Computed values

When orthorhombic Ba3AlO5 (space group Pnma, no. 62) is calculated with r2SCAN, the magnetization M is 0.0 μB per atom.
When monoclinic TbMoO4Cl (space group C2/m, no. 12) is calculated with r²SCAN+rVV10 (remark: 4f moments left out), the magnetization M is 0.0 μB per atom.
When chalcopyrite-type NaPN2 is calculated with HSE06, the volume is 11 Å^3/atom. As measured, it has a volume of 10.78 Å³/atom (diffraction).
We ran r2SCAN on orthorhombic Cr3Rh7 (space group Amm2, no. 38) (remark: the magnetic order is undecided) and found that its largest atom-resolved magnetic moment is 2.59 μB, its μ_0M is 0.11 T, its spin polarization ratio at the Fermi energy (absolute value) is 2 % and its energetic preference for ferromagnetism over the lowest-lying alternative ordering is -80 meV per magnetic atom.
When cubic Mg2OsH6 (space group Fm-3m, no. 225) is calculated with r2SCAN, the mass density is 5.55 g/cm^3, the decomposition energy (negative if stable) is -122 meV atom⁻¹ and the atomisation energy per atom is 3.24 eV atom⁻¹.
We ran HSE06 on Hg2TeO5 (space group Pna21) and found that its calculated band gap E_g is 1.9 eV.
We ran a symmetry test for piezoelectricity on tetragonal HfV2O6 (space group P4_2/mnm, no. 136) and found that its max. k_t² is 0.0 %, its highest longitudinal piezoelectric charge constant is 0.0 pC/N, its absolute c-axis piezoelectric strain coefficient d_33 is 0.0 pC/N, its highest longitudinal piezoelectric stress constant is 0.00 C/m², its maximum effective transverse piezoelectric coefficient e31,f is 0.00 C/m² and its maximum piezoelectric voltage constant g_33 is 0.0 mV m/N.
We ran r²SCAN, with independent particles on tetragonal Ba2MnZn2As2O2 (space group I4/mmm, no. 139) and found that its 193 nm k value of the film is 2.06 and its thin-film refractive index (n) at λ = 193 nm is 1.33.
When tetragonal PbSn3 (space group P-4m2, no. 115) is calculated with r²SCAN+rVV10, the magnetization M is 0.0 μB per atom.
When a tetragonal In3GaTe4(321) slab (space group I-42m, no. 121) is calculated with r2SCAN, the surface energy σ is 0.2 J/m².
When tetragonal V8N (space group P4_2/mnm, no. 136) is calculated with r2SCAN, the magnetization M is 0.0 μB per atom.
When orthorhombic Cs4As3 (space group Cmcm, no. 63) is calculated with r²SCAN+rVV10, the K_0 is 16 GPa.
We ran r2SCAN on an orthorhombic Ca7SnN6(121) slab (space group Ibam, no. 72) and found that its surface energy σ is 1.1 J/m².
We ran r2SCAN on orthorhombic FeSiB (space group Cmcm, no. 63) (spin-paired calculation) and found that its calculated band gap E_g is 0.0 eV.
We ran r²SCAN+rVV10 on cubic Hg3CdTe4 (space group P-43m, no. 215) and found that its mass density is 7.32 g/cm^3, its decomposition energy (negative if stable) is 4 meV atom⁻¹, its atomisation energy per atom is 1.94 eV atom⁻¹ and its density of states at the Fermi level is 0.00 per eV per atom.
When tetragonal Fe4Co (space group I4/mmm, no. 139) is calculated with r2SCAN, the magnetization M is 2.5 μB per atom.
We ran r²SCAN+U on hexagonal Mn2Sn3O8 (space group P6_3mc, no. 186) and found that its largest atom-resolved magnetic moment is 4.21 μB, its μ_0M is 0.00 T and its energetic preference for ferromagnetism over the lowest-lying alternative ordering is -9 meV per magnetic atom.
When tetragonal In2GeS (space group I-42d, no. 122) is calculated with HSE06, the calculated minimum direct band gap is 0.68 eV.
We ran r2SCAN on trigonal ZrNb3In2C2 (space group P3m1, no. 156) and found that its K_0 is 160 GPa.
When a CsCl-type PdAl(221) slab is calculated with r2SCAN, the surface energy σ is 1.6 J/m².
When alpha-scandium oxide hydroxide is calculated with strained cells' levels (r²SCAN, without spin-orbit coupling), the deformation potential constant E_1 for electrons is 1.4 eV.
We ran isotropic Eliashberg theory in r²SCAN on orthorhombic ScNiCu (space group Pnma, no. 62) (spin-orbit: if heavy) and found that its superconducting critical temperature T_c from the isotropic Eliashberg equations is 0.0 K.
When L12 Ni3Ga is calculated with r2SCAN, the mass density is 9.21 g/cm^3, the decomposition energy (negative if stable) is -23 meV atom⁻¹, the atomisation energy per atom is 4.48 eV atom⁻¹ and the density of states at the Fermi level is 0.52 per eV per atom.
We ran PBEsol, from the optical spectrum on SrZr4Te8 (space group C2/m) (wavelength: 555, thickness: 200) and found that its free-carrier plasma energy is 2.76 eV.